First-principles data

KAsS2 (P-3m1, #164) / HSE06 hybrid DFT / elastic constant C13: 26.19 GPa / elastic constant C33: 96.87 GPa / elastic constant C44: 26.36 GPa / Poisson's ratio (Hill): 0.244 / longitudinal sound velocity vl (polycrystalline): 5.263 km s⁻¹ / isotropic aggregate VS: 3.061 km s⁻¹
VKCl6 (F-43m, #216) / GGA-PBEsol (remark: doubtful) / εs: 10.2
gallium orthovanadate (Fd-3m, #227) / PBEsol+DMFT / largest local d moment surviving at long times in the paramagnet: 0.000 Bohr magnetons / largest equal-time local magnetic moment of any d shell: 1.474 Bohr magnetons
In4NP3 (R3m, #160), under biaxial strain of +3% in the (0001) plane / GGA-PBEsol / cell volume per atom: 23.7 Å³/atom
FeN4 (P-1), -1% biaxial strain in the (001) plane / DFT-LDA / net magnetization: 0.03 Bohr magnetons per atom
Co4PtNi (P6/mmm), at 3 GPa / r2SCAN meta-GGA / a-axis length: 4.026 Å / length of lattice vector c: 4.964 Å / mass per unit volume: 11.67 g/cm^3 / avg. NN distance rNN: 2.377 Å / shortest bond length from Co to its first coordination sphere: 2.324 Å / maximum distance from Co to its first-shell neighbors: 2.659 Å
Ga4SrBa (P6/mmm, #191) / SCAN (remark: doubtful: it includes the strain energy of another functional's geometry) / ΔEf: -0.57 eV/atom
Ba4GeP (P4/mmm, #123) / HSE06 hybrid DFT / electronic density of states near the Fermi level (within about 0.2 eV): 0.546 states/eV per atom / polycrystalline shear modulus in the Voigt-Reuss-Hill approximation: 12.48 GPa / Hill Young's modulus EH: 32.44 GPa / elastic constant C11: 43.36 GPa / elastic constant C12: 25.26 GPa / elastic constant C13: 12.37 GPa
ZnMg3O4 (Pmmm, #47), under biaxial strain of -2.4% in the (001) plane / PET-OMAD-S (machine-learned potential) / cell volume per atom: 9.1 Å³/atom
PbCuAsO4 (P-1, #2), under biaxial strain of -1.5% in the (001) plane / r2SCAN meta-GGA / εs: 12.3
In4Ga3Sb7 (R3m) / PET-OMAD-S (machine-learned potential) (remark: without LO-TO splitting) / ω_max(Γ): 207 1/cm
Ir5ZrP (P4/mmm, #123) / WC / cell volume per atom: 14.9 Å³/atom
InCs2P (Amm2, #38) / r2SCAN meta-GGA / calculated minimum direct band gap: 0.500 eV
F (P63/m), at 4 GPa / HSE06+D3 (remark: doubtful: two programs disagree under rVV10) / a-axis length: 7.946 Å / length of lattice vector c: 2.813 Å / mass per unit volume: 2.461 g/cm^3 / avg. NN distance rNN: 1.386 Å / shortest bond length from F to its first coordination sphere: 1.386 Å / maximum distance from F to its first-shell neighbors: 1.386 Å; vs experiment: F2 (solid) at ambient pressure: density 1.9 g/cm³
Ni2Rb3CsO4 (Amm2, #38) / HSE06 hybrid DFT / cell volume per atom: 24.2 Å³/atom
SrCs2F4 (I4/mmm, #139), P = 1 GPa / HSE06 hybrid DFT (remark: without LO-TO splitting) / ω_max(Γ): 370 1/cm
WRuNi2 (I4/mmm) / MACE-MPA-0 (machine-learned potential) / polycrystalline shear modulus in the Voigt-Reuss-Hill approximation: 106.0 GPa / Hill Young's modulus EH: 282.8 GPa / elastic constant C11: 361.1 GPa / elastic constant C12: 257.8 GPa / elastic constant C13: 222.2 GPa / elastic constant C33: 419.3 GPa
CuRu2 (R32, #155) / optB88-vdW / calculated energy gap: 0.00 eV
Li2AlGaI8 (C2), -0.75% uniaxial strain along [001] / r2SCAN meta-GGA (remark: without LO-TO splitting) / ω_max(Γ): 340 1/cm
Zn3Rh6NbHf2 (Immm, #71), -2.25% uniaxial deformation along [010] / GGA-PBEsol / cell volume per atom: 14.7 Å³/atom
Sn6STe5 (P-3m1, #164) / LC-ωPBE / calculated energy gap: 3.50 eV
LaZn2P2 (I4/mmm) / PET-OMat-S (machine-learned potential) (remark: without LO-TO splitting) / ω_max(Γ): 259 1/cm
InAgCa2 (P4/mmm, #123) / HSE06 hybrid DFT / incompressibility: 35 GPa
CuAu-ordered copper indium disulfide, under biaxial strain of +3% in the (110) plane / revTPSS / cell volume per atom: 21.7 Å³/atom; vs experiment: unstrained CuInS2 (I-42d): volume 21.22 Å³/atom (diffraction)
CuHg2BS4 (I-4), +0.75% uniaxial strain along [100] / r2SCAN meta-GGA / cell volume per atom: 19.3 Å³/atom
Pt5PdCo2 (I4/mmm, #139), [001] axis strained by +2.4%, remaining dimensions unchanged / r2SCAN meta-GGA / net magnetization: 0.78 Bohr magnetons per atom
NaIF2 (P6_3/mmc, #194) / TM / effective mass of electrons: 0.66 m₀
Zn3AuPd2 (P4/mmm, #123) / LAK / calculated energy gap: 0.00 eV
GaLa3O (Pm-3m, #221) / HSE06 hybrid DFT (remark: without LO-TO splitting) / ω_max(Γ): 372 1/cm
Sr3Fe2O5 (Immm) / LDA+U / electronic density of states near the Fermi level (within about 0.2 eV): 0.072 states/eV per atom / spin polarisation near the Fermi level: 66.66 % / maximum atom-resolved spin moment: 3.680 Bohr magnetons; vs experiment: ordered moment 2.76 μB (for Fe, 1.4 K, neutron powder diffraction)
AlZn3Rh4 (I4/mmm, #139) / optPBE-vdW / wavenumber of the lowest-lying optical phonon at the Brillouin zone centre (negative if imaginary): 121.0 1/cm
Cs2GeF2Cl4 (I4/mmm, #139) / DD-RSH-CAM / calculated energy gap: 7.16 eV